{"compound": "TaRuCo2", "space_group": "#139", "system": "(1 0 0) facet, thickness t = 9.2 Å", "method": "HISS", "remark": "doubtful: it includes the strain energy of another functional's geometry", "γ_surf [J/m2]": 3.44}
{"compound": "PbSnO3", "space_group": "C2/m", "system": "(100) surface, 18.8 Å film", "method": "HSE06", "calculated band gap [eV]": 3.11, "experiment": "bulk PbSnO3 (Fd-3m): band gap 2.8 eV (powder, UV-vis diffuse reflectance)"}
{"compound": "vanadium ditelluride (VTe2)", "space_group": "#160", "system": "sheet, thickness of 3 layers", "method": "rev-vdW-DF2", "total magnetic moment per atom [μ_B/atom]": 0.29}
{"compound": "YSc2Te4", "space_group": "#12", "system": "(0 0 1) facet, thickness t = 6.4 Å", "method": "HSE03", "near-Fermi-level density of states (DOS, window half-width ≈ 0.2 eV) [states/eV per atom]": 0.432}